{"compound": "A15 niobium stannide", "system": "under uniaxial strain of -1% in the [111] direction", "expt.": "unstrained Nb3Sn (Pm-3n): volume 18.42 Å³/atom (diffraction)", "method": "DFT (PBEsol)", "mean atomic volume [Å^3/atom]": 18}
{"compound": "CaCl6In2Pb", "space_group": "#146", "method": "DFT (PBEsol)", "static k value": 16}
{"compound": "Au5Rh3Ti4", "space_group": "#12", "method": "DFT (r2SCAN)", "crystallographic density D_x [g/cm³]": 12.99, "avg. NN distance r_NN [angstrom]": 2.689, "unit-cell parameter a [angstrom]": 8.005, "b [angstrom]": 8.008, "lattice parameter c [angstrom]": 6.248, "β angle of the conventional unit cell [°]": 108.6}
{"compound": "MnRh2Sn", "space_group": "#139", "expt.": "MnRh2Sn (Heusler, Fm-3m): saturation moment per atom 0.775 μB (5 K)", "method": "rev-vdW-DF2", "total magnetic moment per atom [μB per atom]": 0.0}
{"compound": "K3NbS4", "space_group": "I-43m", "system": "on the lattice of Tl3NbS4", "method": "hybrid DFT (HSE06)", "calculated smallest direct gap [eV]": 3.139}
{"compound": "Al2BGaSb4", "space_group": "#160", "method": "DFT (PBEsol)", "θ_D from elastic constants [K]": 288.5}
{"compound": "CrNi4Pd", "space_group": "#216", "method": "r2SCAN+rVV10", "remark": "not the ground state", "total magnetic moment per atom [μB per atom]": 1.0}
{"compound": "CaAg3Ga2", "space_group": "Cmmm", "method": "DFT (PBEsol)", "polycrystalline longitudinal elastic wave velocity v_l [km/s]": 4.185, "transverse sound velocity v_t of the polycrystalline aggregate [km/s]": 2.219, "θ_D from elastic constants [K]": 276.8}
{"compound": "O6Sc3Y", "space_group": "#148", "method": "MACE-MPA-0 (machine-learned potential)", "heat of formation [eV/atom]": -3.6}
{"compound": "AlGe5Ni4Rh2", "space_group": "#139", "method": "PET-OMat-S (machine-learned potential)", "Hill shear modulus [GPa]": 20.98, "polycrystalline Young's modulus (Hill) [GPa]": 60.10, "elastic stiffness coefficient c11 [GPa]": 179.9, "elastic stiffness coefficient c12 [GPa]": 129.3, "elastic stiffness coefficient c13 [GPa]": 134.5, "elastic stiffness coefficient c33 [GPa]": 170.6}
{"compound": "Ag3NaSe4Zr", "space_group": "#215", "system": "biaxially strained by +2% in the (111) plane, cell otherwise fixed", "method": "hybrid DFT (HSE06)", "calculated band gap [eV]": 2.1}
{"compound": "CuLaNi4", "space_group": "#216", "method": "DFT (r2SCAN)", "remark": "without LO-TO splitting", "highest optical phonon frequency at Γ [cm⁻¹]": 297}
{"compound": "IrSiTa", "space_group": "#216", "system": "under uniaxial strain of -4.5% in the [111] direction, other dimensions fixed", "method": "DFT (r2SCAN)", "avg. NN distance r_NN [angstrom]": 2.479, "minimum first-shell coordination distance d_min of Ta [angstrom]": 2.493, "d_max from Ta to its first coordination shell [angstrom]": 2.538}
{"compound": "In2Pd", "space_group": "#123", "method": "optB88-vdW", "remark": "doubtful: it includes the strain energy of another functional's geometry", "heat of formation [eV/atom]": -0.3}
{"compound": "Al8HfSc3", "space_group": "#156", "method": "r2SCAN+SOC", "mean atomic volume [Å^3/atom]": 18}
{"compound": "CrW5", "space_group": "#123", "system": "in the unit cell of V5Cr", "method": "PET-OMat-S (machine-learned potential)", "remark": "without LO-TO splitting", "highest optical phonon frequency at Γ [cm⁻¹]": 369}
{"compound": "rutile vanadium(IV) oxide", "system": "under 10 GPa", "expt.": "VO2 (P42/mnm) at ambient pressure: volume 9.77 Å³/atom (diffraction)", "method": "BEEF-vdW", "mean atomic volume [Å^3/atom]": 10}
{"compound": "L12 Pt3In", "space_group": "Pm-3m", "method": "optB88-vdW", "electronic density of states near the Fermi level (within about 0.2 eV) [states/eV per atom]": 0.814, "average Fermi velocity [10⁵ m/s]": 3.738}
{"compound": "AlInLa2O2Sr4", "space_group": "#139", "system": "in the unit cell of Ca4La2AlInO2", "method": "HISS", "calculated band gap [eV]": 0.0}
{"compound": "M'-type gadolinium orthotantalate", "system": "(001) in-plane biaxial strain of -1%", "expt.": "unstrained GdTaO4 (P2/c): volume 12.61 Å³/atom (diffraction)", "method": "hybrid DFT (HSE06)", "mean atomic volume [Å^3/atom]": 12}
{"compound": "Ag2Fe2SeTe3", "space_group": "#5", "method": "mBEEF", "remark": "not the ground state; doubtful: it includes the strain energy of another functional's geometry", "heat of formation [eV/atom]": -0.1}
{"compound": "HfS2Se2Zr", "space_group": "#12", "method": "DFT (r2SCAN)", "remark": "doubtful: it includes the strain energy of another functional's geometry", "heat of formation [eV/atom]": -1.7}
{"compound": "Cr2FeMo", "space_group": "#225", "method": "PBEsol+SOC", "remark": "not the ground state", "electronic density of states near the Fermi level (within about 0.2 eV) [states/eV per atom]": 1.158, "max. atomic spin moment m_s [Bohr magnetons]": 2.139, "magnitude of the largest atomic orbital magnetic moment [Bohr magnetons]": 0.058}
{"compound": "AsN2NbTa2", "space_group": "#38", "method": "DFT (r2SCAN)", "mean atomic volume [Å^3/atom]": 13}
{"compound": "Mo3S2Se3Te", "space_group": "#1", "system": "in the unit cell of Hf3Se3S2Te", "method": "r2SCAN+rVV10", "avg. NN distance r_NN [angstrom]": 2.471, "Mo-site bond length averaged over the 6 nearest neighbours [angstrom]": 2.613}
{"compound": "AuCaH3", "space_group": "#160", "method": "hybrid DFT (HSE06)", "crystallographic density D_x [g/cm³]": 6.180, "avg. NN distance r_NN [angstrom]": 1.836, "unit-cell parameter a [angstrom]": 5.259, "lattice parameter c [angstrom]": 8.078, "Ca-site bond length averaged over the 9 nearest neighbours [angstrom]": 2.615}
{"compound": "Mo4Nb3Ru", "space_group": "#123", "method": "DFT (LDA)", "electronic density of states near the Fermi level (within about 0.2 eV) [states/eV per atom]": 0.946}
{"compound": "BeTe2Zn", "space_group": "#160", "system": "biaxially strained by +4.5% in the (0001) plane, cell otherwise fixed", "method": "DFT (LDA)", "elastic strain energy [meV per atom]": 39.17, "mean biaxial stress (tension positive) [GPa]": 5.269}
{"compound": "AlAs2In3Sb2", "space_group": "#35", "system": "under uniaxial strain of -0.5% in the [010] direction", "method": "BEEF-vdW", "lowest q = 0 optical phonon frequency ν_opt (minus sign if imaginary) [cm⁻¹]": 41.46}
{"compound": "PtAl5", "space_group": "I4/mcm", "method": "DFT (PBEsol)", "calculated band gap [eV]": 0.0}
{"compound": "BaBi2CaI2O4", "space_group": "#38", "method": "DFT (r2SCAN)", "unit-cell parameter a [angstrom]": 5.772, "b [angstrom]": 5.886, "lattice parameter c [angstrom]": 13.92, "crystallographic density D_x [g/cm³]": 6.412, "avg. NN distance r_NN [angstrom]": 2.543, "minimum first-shell coordination distance d_min of Bi [angstrom]": 2.205}
{"compound": "Co2CuW", "space_group": "#139", "method": "HISS", "remark": "doubtful: a missing or small moment may come from starting with too little spin, or none", "lowest q = 0 optical phonon frequency ν_opt (minus sign if imaginary) [cm⁻¹]": 148.7}